First-principles data

| compound | space group | case | theory | remark | result | observed |
|---|---|---|---|---|---|---|
| MgGeO₃ | R32, No. 155 | -0.8% biaxial strain in the (11-20) plane | mBJ | doubtful | harmonic mean of the directional hole effective masses 3.211 mₑ | - |
| BaPb | Cmcm, No. 63 | +1.6% biaxial strain in the (001) plane, other dimensions held | MACE-MPA-0 (machine-learned potential) | - | E_strain 3.716 meV/atom; avg. in-plane stress (+ = tension) 0.845 GPa | - |
| Tl2PbSnF6 | P4/mmm | - | r²SCAN | - | ΔHf -2.14 eV per atom | - |
| cubic perovskite RbPbI₃ | - | - | revPBE | without LO-TO splitting | top zone-centre optical mode 45 cm⁻¹ | - |
| RuTaO₄ | Cmmm, No. 65 | - | LDA | - | volume 10.9 A^3/atom | - |
| V₃Mn₃B₄ | Amm2, No. 38 | - | PBE | - | magnetic moment 0.30 μB/atom | - |
| TaW2CuAl7 | Cm | - | PET-OMAD-S (machine-learned potential) | - | compression modulus 148 GPa | - |
| rock-salt CaO | Fm3̄m, No. 225 | - | MACE-MPA-0 (machine-learned potential) | - | volume 14.1 A^3/atom | volume 13.94 Å³/atom (298 K, diffraction) |
| Zn₃TlPAs₂ | P6̄m2, No. 187 | +0.5% biaxial strain in the (0001) plane | r²SCAN | - | DOS within ~0.2 eV of EF 0.478 states/eV per atom; E_strain 0.462 meV/atom; avg. in-plane stress (+ = tension) 0.544 GPa | - |
| LaCr₂P₂ | Pmmn, No. 59 | - | PBE | - | magnetic moment 0.00 μB/atom | - |
| ordered AlAs₀.₂Sb₀.₈ | Imm2, No. 44 | - | SevenNet-0+D3(BJ) (machine-learned potential) | - | θD^el 238.5 K | - |
| HfVN₂ | P4/mmm, No. 123 | - | r²SCAN | not the ground state | DOS within ~0.2 eV of EF 0.348 states/eV per atom; Fermi-surface average of vF 4.637 10⁵ m/s; spin polarisation near the Fermi level 45.82 %; highest spin moment of any atom 1.886 μ_B | - |
| cristobalite-like BPO₄ | - | -0.5% uniaxial strain along [110] | r²SCAN | - | E_strain 0.086 meV/atom; applied uniaxial stress (σ > 0 for tension) -0.525 GPa | - |
| Fe₂PtCo | Pmmm, No. 47 | - | PBEsol | - | density 12.48 g/cm³; nearest-neighbor distance averaged over all atoms 2.495 Å; lattice parameter along the a axis 2.642 Å; cell length b 3.517 Å; unit-cell parameter c 5.238 Å; ⟨dNN⟩ (Co site, 12-fold coordination) 2.552 Å | - |
| Ba₂YTaF₁₂ | C222, No. 21 | -2% uniaxial strain along [010] | PET-OMat-S (machine-learned potential) | - | volume 16.0 A^3/atom | - |
| rock-salt LaS | Fm3̄m, No. 225 | +2% biaxial strain in the (001) plane | r²SCAN | - | lowest optical phonon frequency at Γ (imaginary shown as negative) 231.5 cm⁻¹ | - |
| HfTa₂NbC₄ | Cmmm, No. 65 | +3% uniaxial strain along [100] | r²SCAN+rVV10 | - | volume 11.6 A^3/atom | - |
| Bi₂TeI₂ | - | 2D sheet | PW91 | - | work function φ 4.67 eV | - |
| MoWSSe₃ | P3m1, No. 156 | +3% uniaxial strain along [0001], other dimensions held | GLLB-SC | - | theoretical minimum vertical band gap 1.259 eV | - |
| HfNbTi₂O₈ | P4̄m2, No. 115 | - | PBE | - | theoretical bandgap energy 0.00 eV | - |
| ordered Ta₀.₅Nb₀.₅O₂ | P2₁/c, No. 14 | -1% biaxial strain in the (010) plane | PBE | - | volume 11.9 A^3/atom | - |
| NaCl-type AgCl | - | +1.5% biaxial strain in the (110) plane | MACE-MPA-0 (machine-learned potential) | - | volume 22.4 A^3/atom | unstrained AgCl (Fm-3m): volume 21.33 Å³/atom (diffraction) |
| Mg4PCl5 | P-62m | - | PBE | without LO-TO splitting | top zone-centre optical mode 368 cm⁻¹ | - |
| Hf₂ZrTiO₈ | P4̄2m, No. 111 | +1.5% biaxial strain in the (001) plane | PBEsol | - | avg. in-plane stress (+ = tension) 6.319 GPa | - |